First-principles data

In the lab, Cs2WCl6 (Fm-3m) shows a volume of 29.87 Å³/atom (293 K, diffraction). DFT (PBE) predicts that vacancy-ordered double perovskite Cs2WCl6 (space group Fm-3m) has a volume of 32.6 Å³ per atom.

PET-OMAD-S (machine-learned potential) gives monoclinic CdAl4O7 (space group C2/c) ([100] axis strained uniaxially by +2.4%) a volume of 12.3 Å³ per atom.

DFT (PBE) gives hexagonal TbFe4B (space group P6/mmm) a volume of 13.0 Å³ per atom.

In experiments on unstrained LiNbO3 (R3c), the volume is 10.61 Å³/atom (293 K, diffraction). CHGNet 0.3.0+D3(BJ) (machine-learned potential) gives monoclinic LiNbO3 (space group C2/m) (-2.25% biaxial strain parallel to (010)) a volume of 11.5 Å³ per atom.

Measurements on BiFeO3 (R3c) find a volume of 12.47 Å³/atom (295 K, diffraction). DFT (PBEsol) predicts that rhombohedral BiFeO3 (space group R3m) has a volume of 12.4 Å³ per atom.

DFT (PBE) gives Y2ScInN4 (space group I-4m2) a volume of 13.6 Å³ per atom.

DFT-LDA gives hexagonal V2SbTe2 (space group P6_3/mmc) (remark: doubtful: it relaxed to a cell whose proportions differ from the given one's by over 8%) a volume of 21.4 Å³ per atom.

LAK predicts that cubic Ni3Al (space group Fm-3m) (at 6 GPa) has a volume of 11.1 Å³ per atom.

Experimentally, Mn3PdN (Pm-3m) has a volume of 12.60 Å³/atom (diffraction). DFT (PBEsol) predicts that antiperovskite Mn3PdN (FM ordering) has a volume of 11.5 Å³ per atom.

DFT (PBE) gives Sn2GeSi (space group Pm) (-2% uniaxial strain along [001]) a volume of 28.4 Å³ per atom.

MACE-MPA-0+D3(BJ) (machine-learned potential) predicts that spinel Y2CdS4 has a volume of 25.1 Å³ per atom.

DFT (PBEsol) gives orthorhombic HfSnO4 (space group Cmmm) a volume of 12.4 Å³ per atom.